According to DFT-PBEsol, AuNiAgIn (F222) has a density of states within about 0.4 eV of the Fermi energy of 0.520 states/eV per atom, an ω$_{max}$(Γ) of the simulation cell of 193.3 1/cm and a formation energy referenced to the I$\bar{4}$m2 phases of AuAg$_{2}$In and AuNi$_{2}$In of 62.41 meV per atom.
According to rSCAN, ZnCuPt$_{2}$ (Cmmm, no. 65) has a density of states within about 0.2 eV of the Fermi energy of 0.359 states/eV per atom and an average Fermi velocity of 7.146 10⁵ m/s.
According to DFT (LDA), BaZnIn3 (I-4m2) (remark: doubtful: it includes the strain energy of another functional's geometry) has a ΔH$_{f}$ of -0.4 eV/atom.
According to rVV10, GaSBr (C2/m, no. 12) (using the AlSBr cell parameters) (remark: without LO-TO splitting) has a highest phonon wavenumber at q = 0 (without LO–TO splitting) of 344 1/cm.
According to DFT-r2SCAN, Mg2Si (Fm-3m) has a wavenumber of the lowest-lying optical phonon at the Brillouin zone centre (negative if imaginary) of 266.5 1/cm, an orientation-averaged phonon thermal conductivity at 300 K of 12.89 W/mK and an average κ$_{L}$ at 300 K (isotopically pure) of 13.99 W/mK. In the lab, it shows a thermal conductivity of 8 W/(m K) (300 K, lattice part, approximate).
At the DFT (LDA) level, Zr$_{4}$CO$_{3}$ (P2/m, no. 10) (using the Zr$_{4}$CN$_{3}$ cell parameters) shows a calculated band-gap energy of 0.0 eV.
At the revTPSS level, YAl$_{2}$ (I4/mmm, no. 139) shows a ΔH$_{f}$ of -0.3 eV/atom. In experiments on YAl2 (Fd-3m), the formation enthalpy is -160 kJ/mol (give or take 0.026, at 298 K, by high-temperature Calvet calorimetry).
According to DFT-PBEsol, AlGaZn$_{2}$La (Imm2, no. 44) has a v$_{L}$ (polycrystal) of 4.877 km s⁻¹, a S-wave velocity of the polycrystalline material of 2.849 km s⁻¹ and a Debye temperature Θ$_{D}$ from the average sound velocity of 351.8 K.
At the DFT-r2SCAN level, WVSiGe (Pmm2) shows a density of states within about 0.2 eV of the Fermi energy of 0.596 states/eV per atom.
According to TASK, MgZnSSe (R3m) (-2.4% biaxial strain in the (10-10) plane, other dimensions held) has a calculated smallest direct gap of 3.752 eV.
According to DFT-PBEsol, Sr2Li2SSeF2 (P4mm) (remark: doubtful) has a directionally averaged hole effective mass (harmonic mean) of 0.798 m₀.
According to DFT-HSE06, ZrTa5 (P2/m) has a calculated band-gap energy of 0.0 eV.
According to DFT-r2SCAN, Al$_{2}$InScN$_{4}$ (Cm, no. 8) has a directionally averaged hole effective mass (harmonic mean) of 0.665 m₀.
According to DFT-r2SCAN, SnSSe (I4$_{1}$md, no. 109) (under uniaxial strain of +0.5% in the [110] direction) has a mean lateral strain ε$_{lat}$ of -0.153 %.
According to PET-MAD-S 1.6 (machine-learned potential), GaZn$_{2}$AuSr (Imm2, no. 44) has a bulk modulus K of 65 GPa.
According to r²SCANh, 2H-stannic sulfide (P$\bar{3}$m1, no. 164) has a calculated band-gap energy of 2.5 eV. When it is measured, the band gap is 2.1 eV (n-type).